[DFT (PBEsol)] VCrPt4 (space group Pmmn, no. 59): magnetic moment per atom = 0.00 μB/atom
[r2SCAN+rVV10] BaSn2As2 (space group R-3m, no. 166): magnetic moment per atom = 0.00 μB/atom
[DFT (r2SCAN)] molybdenum trisulfide (space group P-1, no. 2): magnetic moment per atom = 0.00 μB/atom
[DFT (r2SCAN)] K4LiSn2N3 (space group P1, no. 1) (remark: the magnetic order is undecided): magnetic moment per atom = 0.10 μB/atom
[rev-vdW-DF2] Si4CF12 (space group I23, no. 197): magnetic moment per atom = 0.00 μB/atom
[DFT (r2SCAN)] lithium metaborate (space group Pca21, no. 29): magnetic moment per atom = 0.00 μB/atom
[DFT (r2SCAN)] HfRhAs (space group Pnma, no. 62): magnetic moment per atom = 0.00 μB/atom
[r2SCAN+D4] scandium oxybromide (space group P213, no. 198): magnetic moment per atom = 0.00 μB/atom
[r2SCAN+U] MnFeScRhO6 (space group P3m1, no. 156): magnetic moment per atom = 0.00 μB/atom
[DFT (r2SCAN)] LaMn3C (space group R-3m, no. 166): magnetic moment per atom = 0.00 μB/atom
[DFT (PBEsol)] Nb2Fe (space group Pmmm): magnetic moment per atom = 0.27 μB/atom
[DFT (r2SCAN)] Mn3BC (space group Cmcm, no. 63): magnetic moment per atom = 1.47 μB/atom
[DFT (r2SCAN)] Co2NiPt (space group P4/mmm, no. 123): magnetic moment per atom = 1.28 μB/atom
[DFT (r2SCAN)] AlMo4N5 (space group I-4): magnetic moment per atom = 0.00 μB/atom
[DFT (r2SCAN)] GeTaO4 (space group Imma, no. 74): magnetic moment per atom = 0.00 μB/atom
[DFT (r2SCAN)] gadolinium tantalate (space group P21/c, no. 14) (remark: the magnetic order is undecided): magnetic moment per atom = 0.00 μB/atom [experimental value: GdTaO4 (C2/c): saturation moment per atom 1.147 μB (powder, saturating magnetisation at 2 K and 9 T)]